First-principles data

| Crystal | Space group | Case | expt. | Method | Bulk elastic modulus [GPa] |
|---|---|---|---|---|---|
| ordered NbAs₀.₂₅P₀.₇₅ | Pmm2, No. 25 | - | - | PET-OMat-S (machine-learned potential) | 176 |
| SnGeBi₂Te₅ | R3m, No. 160 | - | - | DFT (LDA) | 37 |
| Al3P2N | Cmc21 | - | - | PET-OMAD-S (machine-learned potential) | 110 |
| antifluorite dicalcium stannide | - | - | - | PET-OMat-S (machine-learned potential) | 31 |
| MgZrHg₆ | P-6m2, No. 187 | - | - | PET-OMat-S (machine-learned potential) | 59 |
| FePtCo₆ | P4/mmm, No. 123 | - | - | EAM (force field) | 175 |
| Ti₂TaRu₃ | P4/mmm, No. 123 | - | - | PET-OMAD-S (machine-learned potential) | 219 |
| TlPbBr3 | Pm-3m | on the lattice of KPbBr3 | - | SevenNet-l3i5 (machine-learned potential) | 18 |
| ordered GaTe₀.₅Se₀.₂₅S₀.₂₅ | P3m1, No. 156 | - | - | PET-OMAD-S+D3(BJ) (machine-learned potential) | 37 |
| germanium selenide | Fm-3m, No. 225 | lattice parameters set to SnSe values | unstrained GeSe (Pnma): bulk modulus = 37.9 GPa | DFT-PBE | 22 |
| NaScW₂O₈ | I-4, No. 82 | - | - | PET-MAD-S 1.6 (machine-learned potential) | 98 |
| AuAgSc₂ | Fm-3m, No. 225 | - | - | MACE-MPA-0 (machine-learned potential) | 78 |
| Sn₅Ge₆Si₃ | R3m, No. 160 | - | - | GFN1-xTB (tight binding) | 63 |
| Y₅InN₆ | C2/m, No. 12 | - | - | PET-MAD-S 1.6 (machine-learned potential) | 156 |
| Hf2CSi | R-3m | - | - | PET-OMat-S (machine-learned potential) | 160 |
| NaCrWS₄ | P2/m, No. 10 | - | - | MACE-MPA-0 (machine-learned potential) | 45 |
| YAlN2 | R-3m | - | - | DFT-PBEsol | 197 |
| ordered Cd₀.₅Zn₀.₅S | R3m, No. 160 | - | - | PET-OMat-S (machine-learned potential) | 59 |
| Sn₄Ge₃C | P-43m, No. 215 | - | - | DFT (LDA) | 68 |
| diamond cubic silicon | Fd-3m, No. 227 | - | bulk modulus = 98.8 GPa (diamond) | DFT-r2SCAN | 98 |
| Ni₂LiAg₃H₄ | Amm2, No. 38 | - | - | PET-OMat-S (machine-learned potential) | 86 |
| In3AlP2As2 | R3m | - | - | PET-OMAD-S (machine-learned potential) | 62 |
| β-lithium antimonide | - | - | - | DFT-PBEsol | 34 |
| ordered InP₀.₅As₀.₅ | R3m, No. 160 | - | - | GFN1-xTB (tight binding) | 60 |